Calculated properties

crystal & symmetry & case & functional & remark & theoretical band gap E_g [eV] & lab value \\
\hline
Mg2CuAlTe4 & I-42m & - & DD-r2SCANH & - & 2.74 & - \\
hexagonal LaNiSn & P-62m & - & r2SCAN & - & 0.00 & LaNiSn (Pnma): band gap = 0 eV (a metal, no gap) \\
rhombohedral CaSrSTe & R3m & - & DD-r2SCANH+SOC & - & 2.66 & - \\
rhombohedral LuYAsSb & R3m & at the lattice parameters of LaYAsSb & HSE06 & - & 0.00 & - \\
triclinic C6H10N22O4 & P-1 & at 3 GPa & HSE06+D3(BJ) & - & 3.81 & - \\
tetragonal Si3Ge7 & I-4m2 & - & HSE06 & - & 0.95 & - \\
monoclinic C3H3BrN2S3 & P21/m & (001) in-plane biaxial strain of -1.5% & HSE06+D3(BJ) & - & 2.19 & - \\
orthorhombic CO2 & Pbcn & - & r2SCAN+rVV10 & - & 7.27 & - \\
rhombohedral Al4Ti3C6 & R-3m & at the lattice parameters of Al4Zr3C6 & r2SCAN & - & 0.00 & - \\
orthorhombic Bi3NbO7 & C2221 & ε_biax = +2.4% in the (010) plane, all other strains zero & HSE06 & - & 3.05 & - \\
orthorhombic Hg2GeSiAs4 & Fmm2 & - & HSE06 & - & 0.00 & - \\
Ti2NiPt & Pmm2 & at 2 GPa & HSE03+SOC & - & 0.00 & - \\
tetragonal Ta2RuSi2 & P4/mbm & - & optB88-vdW & - & 0.00 & - \\
monoclinic PbZrSn2O7 & P21/m & - & sX-LDA & - & 3.35 & - \\
monoclinic Ga2Al6P6BiSb & Cm & at 1.5 GPa & rSCAN & - & 0.00 & - \\
orthorhombic NiCu5Sn2 & Pmm2 & - & HSE06 & - & 0.00 & - \\
Fe2Co2Al3Si & P4/mmm & P4/mmm order with 8% unlike pairs & PBEsol+DMFT & - & 0.00 & - \\
tetragonal HfTa4MoSi4 & P4/m & - & TPSS & - & 0.00 & - \\
MoRu3Co2 & P-6m2 & - & PBEsol+SOC & - & 0.00 & - \\
InGaSSe & R3m & - & TASK & - & 1.86 & - \\
monoclinic Pb2SnZnS4 & Pm & at 2 GPa & r2SCANh & - & 1.69 & - \\
rhombohedral Mg3Pb4S7 & R-3m & at 6 GPa & MGGAC & - & 0.00 & - \\
trigonal Ti2ZrSe5Te & P3m1 & ε_biax = +3% in the (0001) plane, all other strains zero & HSE06 & - & 0.00 & - \\
orthorhombic ZnSnO2 & Imma & - & optB88-vdW & - & 1.53 & - \\
triclinic C15H10O2 & P-1 & at 2 GPa & GW (G0W0 from r2SCAN) & - & 3.22 & - \\
Sc2Bi4O9 & C2/m & - & HSE06 & - & 1.77 & - \\
rhombohedral MgTi3Co4 & R-3m & - & LDA (VWN) & - & 0.00 & - \\
Ga5Al3NSb7 & Pmm2 & - & PBEsol & - & 0.00 & - \\
monoclinic CrInTe4 & P2/m & - & HSE06 & - & 0.00 & - \\
Cs2SiH6 & Fm-3m & - & HSE06 & - & 3.41 & - \\
tetragonal Cr4AlGa & P4/nmm & - & LDA+SOC & - & 0.00 & - \\
Ru2FeAl & Fm-3m & -0.8% biaxial strain in the (110) plane & r2SCAN & not the ground state & 0.00 & - \\